Computed values

Sr2MgS3 (P-3m1)
functional: PET-OMat-S (machine-learned potential)
bulk modulus: 54 GPa

CaFe2SiP (No. 107), neutral calcium vacancy (V(Ca)), pure-element reservoirs, 25-atom supercell
functional: SevenNet-0 (machine-learned potential)
energy of formation: 2.95 eV

Ba2Bi (No. 139)
functional: PBEsol
mean density of states in a window of roughly ±0.4 eV centred on E_F: 0.709 states/eV per atom

Li2CaGe (No. 225), (1 1 0) facet, 9.3 Å thin film
functional: r2SCAN+D3(BJ)-ATM
specific surface energy: 0.92 J m⁻²

CrCuAl2 (P4/mmm), V substituting for Cr, 1 in 8
functional: MACE-MPA-0 (machine-learned potential)
ΔE_sub: -0.26 eV

Cd5S2Te3 (Imm2), (100) surface, 6.6 Å film
functional: HSE06
computed band gap E_g: 2.41 eV

Zr2PtPdAl2 (No. 38)
functional: HSE06
computed band gap E_g: 0.00 eV

aluminum(III) oxide (No. 194)
functional: rigid-ion Morse (force field)
mean atomic volume: 8.8 Å^3/atom
lab value: Al2O3 (R-3c): volume 8.47 Å³/atom (diffraction)

Y2SbTe (No. 123), (1 1 0) facet, 18.3 Å thin film
functional: HISS+SOC
remark: doubtful: it includes the strain energy of another functional's geometry
specific surface energy: 0.49 J m⁻²

Ag6Cu (No. 148), (11-20) facet, 11.2 Å thin film
functional: PBEsol
work function φ: 4.33 eV

ScPtAl (Pnma), neutral Al interstitial, 24-atom cell
functional: MS-B86bl
mean density of states in a window of roughly ±0.4 eV centred on E_F: 0.503 states/eV per atom

BaMnP2S8 (No. 147)
functional: HSE06
remark: doubtful: the result may have an error that comes from the set-up or the analysis
computed widest band gap in the vicinity of the Fermi level: 1.032 eV